First-principles data

Li$_{2}$YO$_{6}$I [R$\bar{3}$], at 8 GPa
functional: mBJ
calculated E$_{g}$: 4.87 eV

Co$_{4}$Nb$_{3}$V [I4/mmm]
functional: SOGGA
calculated E$_{g}$: 0.00 eV

Mg$_{2}$HfZrRh$_{4}$ [P4/mmm]
functional: HSEsol+SOC
calculated E$_{g}$: 0.00 eV

In$_{2}$GaAsSb$_{2}$ [P3m1], +0.75% biaxial strain in the (0001) plane
functional: HSE06
calculated E$_{g}$: 0.00 eV

cubic hafnium(IV) nitride, +1.5% uniaxial strain along [110]
functional: GW (G0W0 from r²SCAN)
calculated E$_{g}$: 1.59 eV
measured: unstrained Hf3N4 (cubic (c-Hf3N4), I-43d): band gap 1.8 eV

Ba$_{4}$MgS$_{5}$ [R$\bar{3}$m]
functional: r²SCAN
calculated E$_{g}$: 2.40 eV

β-MoSi2 [P6222], -1.2% biaxial strain in the (10-10) plane
functional: BLYP
remark: doubtful: the gap is so narrow that the bands may be crossed or inverted
calculated E$_{g}$: 0.03 eV

LaY2Cu [P4mm]
functional: HSE06
calculated E$_{g}$: 0.00 eV

Hf3NbPd8 [Immm]
functional: BEEF-vdW
calculated E$_{g}$: 0.00 eV

InAl$_{5}$N$_{6}$ [P31m]
functional: HSE06
calculated E$_{g}$: 4.39 eV

scheelite scandium vanadate
functional: mBJ
calculated E$_{g}$: 3.13 eV
measured: ScVO4 (I41/amd): optical gap 3.49 eV (77 K, lowest band of the luminescence excitation spectrum)

MgCuZn [Imma]
functional: r²SCAN
calculated E$_{g}$: 0.00 eV

cadmium gallium selenide (CdGa$_{2}$Se$_{4}$) [P$\bar{4}$2m]
functional: r²SCAN50
calculated E$_{g}$: 4.45 eV
measured: CdGa2Se4 (I-4): band gap 2.43 eV

NaBaAgSnS$_{4}$ [I$\bar{4}$], at 1 GPa
functional: HSE06
calculated E$_{g}$: 2.30 eV

gallium telluride (GaTe) [R$\bar{3}$m], +0.75% uniaxial strain along [11-20]
functional: HSE06+D3(BJ)
calculated E$_{g}$: 0.45 eV
measured: unstrained GaTe (C2/m): band gap 1.66 eV (298 K)

BaNiIn [P6$_{3}$/mmc]
functional: HSE06
calculated E$_{g}$: 0.00 eV

Hf2GaN [R3m], at 10 GPa
functional: PBEsol
calculated E$_{g}$: 0.00 eV

AlSiP [P3m1], -3% uniaxial strain along [0001]
functional: evGW0@PBEsol
calculated E$_{g}$: 1.43 eV

monoclinic Cu2SiS3 [Cc]
functional: GW (G0W0 from r²SCAN)
calculated E$_{g}$: 1.92 eV
measured: band gap 2.56 eV (powder)

Li$_{2}$AgAuTiS$_{4}$ [I222]
functional: LDA
calculated E$_{g}$: 1.19 eV

TiSnO4 [I-4m2]
functional: LAK
calculated E$_{g}$: 2.89 eV

wurtzite ZnSe [P63mc], -4.5% biaxial strain in the (10-10) plane
functional: HISS
calculated E$_{g}$: 2.98 eV
measured: unstrained ZnSe (P63mc): band gap 2.79 eV (single crystal, 295 K, photoconductivity maximum)

ZnCdSSe [Cm], at 1.5 GPa
functional: r²SCAN0
calculated E$_{g}$: 3.15 eV
measured: Cd0.5Zn0.5S0.5Se0.5 (wurtzite, P63mc): band gap 2.43 eV (film, 300 K, optical transmission)

ScRh3B2 [P6/mmm]
functional: HISS
calculated E$_{g}$: 0.00 eV